Q: What does PET-OMat-S (machine-learned potential) give for ZnAgNaSiTe4 (space group I-4)?
A: The mean atomic volume is 32.3 Å3/atom.

Q: What does r2SCAN+D3(BJ) give for VAlGaInAs4 (space group Pm) (+0.8% uniaxial strain parallel to [100])?
A: The mean atomic volume is 24.1 Å3/atom.

Task: estimate the DFT-PBEsol result for GeSi2 (space group Imma) (+0.5% uniaxial strain parallel to [010]) (remark: without LO-TO splitting).
Answer: highest-frequency Γ mode without LO–TO splitting 492 cm⁻¹

Q: What does DFT-PBEsol give for Tl3Bi3Se2STe3 (space group Cm) (remark: doubtful: the gap is so narrow that the bands may be inverted)?
A: The harmonic average of the effective mass of holes over crystal directions is 0.116 mₑ.

Q: What does BEEF-vdW give for rhombohedral FeLaO3 ((0001) plane strained biaxially by +2.4%)?
A: The magnetization M is 0.77 μ_B/atom.
Experimentally, unstrained FeLaO3 (orthorhombic perovskite, Pnma) has a saturation moment per atom of 0.0088 μB (single crystal, in a saturating field, weak ferromagnetic moment of canted antiferromagnet).

Q: What does SCAN give for AlGa3As3Sb (space group Amm2) (remark: doubtful: it includes the strain energy of another functional's geometry)?
A: The ΔHf is -0.34 eV atom⁻¹.

Q: What does DFT-r2SCAN give for Ba4SrTe5 (space group R-3m) (+1.2% uniaxial strain along [0001]) (remark: without LO-TO splitting)?
A: The highest-frequency Γ mode without LO–TO splitting is 145 cm⁻¹.

Task: estimate the MS-B86bl result for IrCuSn4 (space group P4/mmm).
Answer: ΔHf -0.17 eV atom⁻¹

Task: estimate the DFT-PBEsol result for CsZnP (space group P-6m2) (remark: doubtful).
Answer: effective mass of electrons 0.17 mₑ

Task: estimate the DFT-PBEsol result for AlInGa2S4Se2 (space group P1) (+2.4% uniaxial strain along [010], other dimensions held) (remark: without LO-TO splitting).
Answer: highest-frequency Γ mode without LO–TO splitting 421 cm⁻¹

Task: estimate the DFT-HSE06 result for Mo3Ta4Nb2 (space group P-3m1) (remark: doubtful: it includes the strain energy of another functional's geometry).
Answer: ΔHf -0.09 eV atom⁻¹

Task: estimate the DFT-PBEsol result for CaBe2As2 (space group P-3m1).
Answer: single-crystal elastic constant C33 147.2 GPa, single-crystal elastic constant C44 36.23 GPa, isotropic Poisson ratio (VRH) 0.233, longitudinal wave velocity of the polycrystalline aggregate 5.921 km s⁻¹, vt (polycrystal) 3.493 km s⁻¹ and Debye temperature ΘD from the average sound velocity 445.5 K

Q: What does HISS give for Ru5Ge (space group P2/m) (+1% uniaxial strain parallel to [010])?
A: The calculated bandgap is 0.00 eV.

Q: What does DFT-PBEsol give for MgYScIn (space group F-43m)?
A: The lowest ω_opt(Γ) (< 0 if imaginary) is 140.2 cm⁻¹, the λep is 0.184 and the mean free path of electrons at room temperature is 6.644 nm.

Task: estimate the rVV10 result for Pb2CoI6 (space group C2/m).
Answer: mean atomic volume 39.4 Å3/atom

Task: estimate the DFT-r2SCAN result for PdPtGe4 (space group P4/mmm) (constrained to the PtPdSn4 lattice).
Answer: density of states within about 0.2 eV of the Fermi energy 0.537 states/eV per atom

Q: What does DFT-PBEsol give for Ga7NSb6 (space group I-4m2)?
A: The mean atomic volume is 25.4 Å3/atom.

Q: What does DFT-r2SCAN give for brownmillerite In2Sr2O5 (-1% uniaxial strain parallel to [001])?
A: The calculated bandgap is 1.43 eV.

Q: What does DFT-HSE06 give for L12 FePd3 (space group Pm-3m) (at 7.5 GPa)?
A: The mean atomic volume is 13.9 Å3/atom.

Q: What does PBEsol+DMFT give for IrMoWTi (space group F-43m)?
A: The maximum long-time d-shell magnetic moment in the paramagnetic phase is 0.092 μB, the highest instantaneous on-site magnetic moment of the d electrons is 1.672 μB and the ratio of the quasiparticle effective mass to the band mass is 1.052.

Task: estimate the PET-OMat-S (machine-learned potential) result for SnCa2O4 (space group Pbam).
Answer: mean atomic volume 13.5 Å3/atom
In experiments on SnCa2O4 (Pbam), the volume is 13.02 Å³/atom (diffraction).

Q: What does EAM (force field) give for Cu3Ag5 (space group P4/mmm) (-1.5% uniaxial strain parallel to [110])?
A: The lowest ω_opt(Γ) (< 0 if imaginary) is 48.92 cm⁻¹.

Task: estimate the DFT-PBEsol result for BaMgAl (space group I4/mmm) (+1% uniaxial strain along [110]).
Answer: mean atomic volume 30.9 Å3/atom

Q: What does DFT-HSE06 give for cubic AlN (space group F-43m) (+4.5% uniaxial strain parallel to [001])?
A: The calculated bandgap is 4.37 eV.
In the lab, unstrained AlN (zinc blende, F-43m) shows a band gap of 5.34 eV (indirect).